Calculations on a neutral In vacancy (next to 4 P) in In3GaP2As2 [P3m1] (32-atom cell, from the pure elements) with SevenNet-l3i5 (machine-learned potential) yield a formation enthalpy of 2.9 eV.
With rSCAN, we obtain for diamond cubic Si [Fd-3m] a volume per atom of 20 Å³ per atom. Experimentally, it has a volume of 20.02 Å³/atom (diffraction).
With PET-OMat-S (machine-learned potential), we obtain for Cr3Fe2 [C2/m] (remark: without LO-TO splitting) a highest-frequency Γ mode without LO–TO splitting of 301 cm⁻¹.
With HSE06+D3(BJ), we obtain for the (110) surface of MgO [F-43m] (6.5 Å film) an electron affinity χ of 2.3 eV. Measurements on MgO (Fm-3m) find an electron affinity of 1 eV.
Calculations on a (1 1 1) slab of cubic Co [Fm-3m] (16.0 Å thick film) with PBEsol yield a magnetization M of 1.7 Bohr magnetons per atom.
Calculations on a (0 0 1) slab of tetragonal InBi [P4/nmm] (9.8 Å thick film) with PBEsol yield a surface formation energy of 0.3 J/m^2.
With LAK, we obtain for a molybdenum-on-titanium substitution in rhombohedral Ti2CN [R-3m] (doped with 12.5% molybdenum) a DOS near E_F (about ±0.4 eV) of 0.310 states/eV per atom.
Calculations on a neutral vacancy on the tungsten sublattice in tetragonal WGe2 [I4/mmm] (supercell of 27 atoms) with PBE yield an average outward movement of the atoms coordinating the defect site of -0.019 angstrom and a greatest distance moved by any host atom of 0.032 angstrom.
Calculations on the (010) surface of Au2O3 [Fdd2] (9.6 Å film) with HSE06@PBE (remark: doubtful: the step to a band edge, which was taken from another method's bands, may not hold here) yield an IP of 7.5 eV.
With HSEsol, we obtain for La4Hf3TiO14 [R-3m] (remark: doubtful: it includes the strain energy of another functional's geometry) an enthalpy of mixing ΔH_mix from the Fd-3m end members La2Ti2O7 and La2Hf2O7 of 2.071 meV atom⁻¹.
Calculations on monoclinic TaWGe2Si2 [C2/m] with PBE yield a DOS near E_F (about ±0.2 eV) of 0.265 states/eV per atom, a G_Hill of 145.3 GPa and a Hill Young's modulus E_H of 342.8 GPa.
Calculations on a (0 0 1) slab of orthorhombic Fe2Ni3 [Immm] (6.3 Å thick film) with PBE yield a magnetization M of 1.6 Bohr magnetons per atom.
With rSCAN, we obtain for a (1 0 0) slab of tetragonal GaAl2PAs2 [I-4m2] (8.0 Å thick film) (remark: doubtful: it includes the strain energy of another functional's geometry) a surface formation energy of 0.8 J/m^2.
With PBEsol, we obtain for the (11-20) surface of RbO3Br [R3m] (9.2 Å film) an IP of 6.7 eV.
Calculations on monoclinic MnFe3 [C2/m] with LDA yield a closest atom–atom distance of 2.391 angstrom.
With r²SCAN, we obtain for monoclinic Pd2Ni5IrSi8 [Cm] a theoretical bandgap energy of 0.0 eV.